Q: What does a learned potential, on a structure that the potential relaxed and DFT didn't give for NaVO3 in R3c?
A: The volume after relaxation with a machine-learning interatomic potential instead of DFT is 10.73 Å³ per atom, the formation energy from a machine-learning potential on its own relaxed structure without DFT relaxation is -2.346 eV atom⁻¹ and the MLP-predicted formation energy with respect to competing phases for a structure relaxed by the MLP only, without DFT is 59 meV per atom.
Experimentally, NaVO3 (Cc) has a volume of 13.74 Å³/atom (diffraction). Experimentally, NaVO3 (monoclinic, C2/c) has a formation enthalpy of -1147 kJ/mol, or -2.378 eV/atom (298 K).

Task: estimate the a learned potential, on a structure that the potential relaxed and DFT didn't result for NdO5H7 in P2_12_12_1.
Answer: volume after relaxation with a machine-learning interatomic potential instead of DFT 8.88 Å³ per atom, formation energy from a machine-learning potential on its own relaxed structure without DFT relaxation -1.602 eV atom⁻¹ and MLP-predicted formation energy with respect to competing phases for a structure relaxed by the MLP only, without DFT 62 meV per atom